Calculated properties

Within PET-OMAD-S (machine-learned potential), Cs2Na2Cd2Te3Se (C2, #5) is found to have a shear modulus (Hill average) of 9.07 GPa, a Young's modulus (Hill average) of 23.14 GPa, a Poisson's ratio (Hill average) of 0.276, a longitudinal speed of sound in a polycrystal of 2.443 km/s, a transverse speed of sound in a polycrystal of 1.358 km/s and an elastic Debye temperature of 139.4 K.
BaCaBiAsO6 (R3, #146) was studied in r2SCAN meta-GGA (remark: without LO-TO splitting), where its highest zone-center phonon frequency equals 675 cm⁻¹.
Ca2Mg3Pd2 (C2/m, #12) (-1% biaxial strain in the (001) plane) was studied in r2SCAN meta-GGA (remark: without LO-TO splitting), where its highest zone-center phonon frequency equals 270 cm⁻¹.
Within mBEEF, InB3P2Sb2 (P-4m2, #115) is found to have a formation energy of 0.19 eV per atom.
Within DFT-LDA, NiRhF6 (R-3) (+1.2% biaxial strain in the (0001) plane) is found to have a density of states within about 0.2 eV of the Fermi level of 0.850 states/eV per atom, a spin polarisation near the Fermi level of -41.20 % and a largest spin moment on one atom of 1.643 μB.
ordered Hg0.5Cd0.5S (P3m1, #156) was studied in PET-OMAD-S (machine-learned potential), where its volume equals 25.0 Å³ per atom.
Within AM05, Zn2Sn2AsBiSb2 (C2) is found to have a density of states within about 0.2 eV of the Fermi level of 0.037 states/eV per atom.
Zr2TiS3H3Cl3 (Cm, #8) was studied in r2SCAN+D3(BJ)-ATM, where its lowest optical phonon at the zone centre (negative if imaginary) equals 139.2 cm⁻¹, its mean electronic relative permittivity equals 7.037 and its long-wavelength refractive index (mean over directions) equals 2.653.
Ba2Ga3Si (P6/mmm) (-3% biaxial strain in the (11-20) plane) was studied in r2SCAN meta-GGA, where its volume equals 26.5 Å³ per atom.
Ti2NbMoN2 (Imm2, #44) was studied in PET-OMAD-S (machine-learned potential), where its volume equals 12.4 Å³ per atom.
Within PET-OMAD-S (machine-learned potential), Cs2NaRhCl6 (P-3m1, #164) is found to have a bulk modulus of 9 GPa.
Within DFT-LDA, MgPbSSe (R3m, #160) (remark: doubtful: it includes the strain energy of another functional's geometry) is found to have a formation energy of -0.95 eV per atom.
GaPSSe3 (P1, #1) (+1% biaxial strain in the (001) plane) was studied in vdW-DF3-opt1, where its computed band gap equals 1.26 eV.
Sc3Ir2Ag (P4/mmm, #123) was studied in LAK, where its volume equals 18.5 Å³ per atom.
Within DFT (PBEsol), YScCu6 (P4/mmm) (remark: without LO-TO splitting) is found to have a highest zone-center phonon frequency of 265 cm⁻¹.
Within HSE03, tetragonal YC2 is found to have a volume of 13.8 Å³ per atom. When it is measured, the volume is 13.95 Å³/atom (diffraction).
Within revTPSS, Ti2P (P-62m, #189) is found to have a volume of 14.5 Å³ per atom.
TaV2W3C3 (P3m1, #156) was studied in r2SCAN meta-GGA, where its volume equals 12.1 Å³ per atom.
Within LAK, LaBiO3 (R-3) is found to have a computed smallest direct gap of 3.329 eV.
Within r2SCAN meta-GGA, Bi2InS4Cl (C2/m, #12) is found to have a mean electronic relative permittivity of 8.343 and a long-wavelength refractive index (mean over directions) of 2.889.
Within MS1, Ta3Cr (P4/mmm, #123) (-2% biaxial strain in the (100) plane) is found to have a density of states within about 0.2 eV of the Fermi level of 1.070 states/eV per atom, a mean Fermi velocity of 4.941 10⁵ m/s, an energy relative to the unstrained cell of 10.68 meV/atom and a mean in-plane stress, positive in tension of -5.478 GPa.
Within r2SCAN meta-GGA, RbRhTe2 (R-3m, #166) is found to have a computed band gap of 0.78 eV.
InGa4P4Sb (R3m, #160) was studied in DFT (PBEsol), where its volume equals 22.7 Å³ per atom.
La4Pt4SbAs3 (Imm2, #44) was studied in DFT (PBEsol), where its density of states within about 0.4 eV of the Fermi level equals 0.408 states/eV per atom and its highest zone-centre vibration of the computed cell equals 232.2 cm⁻¹.